With rSCAN, we obtain for Sc2PCl (Fmmm) (at 6 GPa) a N(E) within ~0.2 eV of E$_F$ of 0.597 states/eV per atom. With GGA-PBEsol, we obtain for NiPtIr$_2$Si$_4$ (No. 6) (under biaxial strain of -1% in the (001) plane) a N(E) within ~0.2 eV of E$_F$ of 0.196 states/eV per atom, an E$_{strain}$ of 3.315 meV/atom and a ⟨σ$_∥$⟩ (tension positive) of -3.796 GPa. With DFT-LDA, we obtain for Fe3Ni2 (P4/mmm) a N(E) within ~0.2 eV of E$_F$ of 1.453 states/eV per atom, a spin polarization around the Fermi energy of -7.04 % and a maximum spin magnetic moment on a single atom of 2.592 Bohr magnetons. Experiment gives Fe0.6Ni0.4 (alloy, Fm-3m) an ordered moment of 2.44 μB (polycrystal, for Fe, 298 K, disordered, neutron scattering). With rev-vdW-DF2, we obtain for Al$_5$Ni$_4$Pt (No. 123) a N(E) within ~0.2 eV of E$_F$ of 0.410 states/eV per atom. With r2SCAN+D4, we obtain for AlGa$_2$Sb$_3$ (No. 12) (under biaxial strain of -2% in the (001) plane) a N(E) within ~0.2 eV of E$_F$ of 0.344 states/eV per atom. With GGA-PBE, we obtain for A15 IrNb$_3$ a N(E) within ~0.2 eV of E$_F$ of 0.669 states/eV per atom. Calculations on PtNi (No. 187) ([0001] axis strained by +3.6%, remaining dimensions unchanged) with DFT-LDA yield a N(E) within ~0.2 eV of E$_F$ of 1.825 states/eV per atom, a mean magnitude of the group velocity on the Fermi surface of 2.417 10⁵ m/s, a spin polarization around the Fermi energy of -73.79 %, a maximum spin magnetic moment on a single atom of 0.773 Bohr magnetons and a uniaxial stress (+ tensile, − compressive) of 12.52 GPa. When unstrained Ni0.5Pt0.5 (alloy, Fm-3m) is measured, the ordered moment is 0.28 μB (for Ni, magnetic diffuse neutron scattering). Calculations on hcp lanthanum (under biaxial strain of +0.8% in the (0001) plane) with r²SCAN yield a N(E) within ~0.2 eV of E$_F$ of 1.918 states/eV per atom, an E$_{strain}$ of 0.840 meV/atom and a ⟨σ$_∥$⟩ (tension positive) of 0.416 GPa.